Simulation summary

Q: What does GW (G₀W₀@PBE) give for cubic boron arsenide (at 6 GPa)?
A: The computed band gap is 1.74 eV.
Experiment gives BAs (zincblende, F-43m) at ambient pressure a band gap of 1.83 eV (single crystal, UV-Vis transmission).

Task: estimate the r2SCAN result for TiIrNiAl (space group P4mm, no. 99).
Answer: computed band gap 0.00 eV

Q: What does LDA give for hcp Mg (space group P63/mmc) (at 1 GPa)?
A: The computed band gap is 0.00 eV.
As measured, Mg (hex, P63/mmc) at ambient pressure has a band gap of 0 eV (a metal, no gap).

Q: What does LDA give for antiperovskite Ca3NSb (+1.6% uniaxial strain along [001])?
A: The computed band gap is 0.19 eV.

Task: estimate the PBEsol result for AlN (space group F-43m).
Answer: computed band gap 3.19 eV
When AlN (F-43m) is measured, the band gap is 5.34 eV (zinc blende, indirect).

Q: What does PBEsol give for beryllium (space group P63/mmc, no. 194) (+2.4% uniaxial strain along [0001], other dimensions held)?
A: The computed band gap is 0.00 eV.
When unstrained Be (P63/mmc) is measured, the band gap is 0 eV (a metal, no gap).

Q: What does PBEsol give for BSb (space group F-43m)?
A: The computed band gap is 0.65 eV.

Task: estimate the PBEsol result for antimony monoiodide (space group P63/mmc, no. 194).
Answer: computed band gap 0.00 eV

Q: What does GW (G₀W₀@PBEsol) give for zincblende boron phosphide?
A: The computed band gap is 1.90 eV.
In experiments on it, the band gap is 2.0 eV (298 K).

Task: estimate the LDA result for rutile tin dioxide (-3% biaxial strain in the (001) plane).
Answer: computed band gap 1.11 eV
In the lab, unstrained SnO2 (P42/mnm) shows a band gap of 3.6 eV (300 K, optical).

Q: What does HSE06@PBE give for Ruddlesden-Popper barium orthostannate (+0.8% uniaxial strain along [001])?
A: The computed band gap is 4.37 eV.

Task: estimate the HSE06 result for NaCl-type magnesium selenide.
Answer: computed band gap 2.67 eV
In experiments on MgSe (zinc blende, F-43m), the band gap is 4.05 eV (300 K).

Task: estimate the PBE result for NaInSe2 (space group R-3m, no. 166).
Answer: computed band gap 1.00 eV

Q: What does PBEsol give for rock-salt CaS (space group Fm-3m) (+1.6% biaxial strain in the (111) plane)?
A: The computed band gap is 2.14 eV.
Measurements on unstrained CaS (Fm-3m) find a band gap of 4.5 eV.

Task: estimate the GFN1-xTB (tight binding) result for SiGe (space group P-6m2) (-3.6% biaxial strain in the (10-10) plane, other dimensions held).
Answer: computed band gap 0.00 eV
As measured, Si0.5Ge0.5 (alloy, amorphous) has an optical gap of 1.45 eV (film, hydrogenated a-Si,Ge:H, about 50 at.% Ge, glow discharge, Tauc plot).

Task: estimate the HSE06@PBE result for t-zirconium dioxide (+3% biaxial strain in the (001) plane).
Answer: computed band gap 5.46 eV
As measured, unstrained ZrO2 (tetragonal, P42/nmc) has a band gap of 5.8 eV.

Task: estimate the B3LYP result for hexagonal diamond silicon (space group P63/mmc, no. 194) (+1.5% biaxial strain in the (10-10) plane).
Answer: computed band gap 1.50 eV
In the lab, unstrained Si (4-layer polytype, P63/mmc) shows a band gap of 1.2 eV (optical transmission).

Q: What does PBE give for B2NAs (space group P-4m2) (+1% biaxial strain in the (100) plane)?
A: The computed band gap is 0.00 eV.

Task: estimate the PBEsol+SOC result for face-centered cubic lithium metal.
Answer: computed band gap 0.00 eV
In experiments on Li (bcc, Im-3m), the band gap is 0 eV (a metal, no gap).

Q: What does r2SCAN give for hexagonal-diamond germanium (at 3 GPa)?
A: The computed band gap is 0.17 eV.

Q: What does r2SCAN give for KTO (space group Pm-3m, no. 221) (-4.5% uniaxial strain along [001])?
A: The computed band gap is 2.55 eV.
In the lab, unstrained KTaO3 (perovskite, Pm-3m) shows a band gap of 3.5 eV.

Task: estimate the PBE0@PBE result for boron nitride (space group P-6m2, no. 187).
Answer: computed band gap 6.37 eV
When BN (P-6m2) is measured, the optical gap is 6.04 eV (deep-UV cryogenic micro-photoluminescence of the exciton).

Task: estimate the HSE06@PBE result for magnesium sulfide (space group Fm-3m, no. 225) (on the lattice of MgSe).
Answer: computed band gap 3.52 eV

Task: estimate the GW (G₀W₀@PBEsol) result for cubic rubidium selenide.
Answer: computed band gap 3.36 eV

Q: What does HSE06@PBE give for CaMg2Sb2 (space group P-3m1, no. 164) (at 2 GPa)?
A: The computed band gap is 1.24 eV.

Q: What does PBE0 give for ordered Sc0.5In0.5N (space group P4/mmm, no. 123) (+1.2% shear strain between [001] and [110])?
A: The computed band gap is 2.39 eV.

Task: estimate the HSE06@PBE result for cubic indium phosphide (space group F-43m, no. 216) (+2.4% uniaxial strain along [110]).
Answer: computed band gap 1.19 eV
In the lab, unstrained InP (F-43m) shows a band gap of 1.35 eV (300 K).

Q: What does rSCAN give for KF (space group Fm-3m)?
A: The computed band gap is 6.89 eV.
In the lab, it shows a band gap of 10.8 eV.

Task: estimate the r2SCAN result for Ta3HfC4 (space group P4/mmm) (on the lattice of Ta3TiC4).
Answer: computed band gap 0.00 eV

Task: estimate the HSE06@PBE result for cubic gallium arsenide (+1.5% shear strain between [110] and [001]).
Answer: computed band gap 1.06 eV
As measured, unstrained GaAs (ZnS type, F-43m) has a band gap of 1.35 eV (298 K).

Q: What does HSE06@PBE give for BeZnSeTe (space group P3m1, no. 156) (-1.5% biaxial strain in the (0001) plane)?
A: The computed band gap is 2.27 eV.

Task: estimate the GLLB-SC result for sphalerite-type cadmium selenide (at 4 GPa).
Answer: computed band gap 1.62 eV
When CdSe (sphalerite, F-43m) at ambient pressure is measured, the band gap is 1.7 eV (300 K, direct).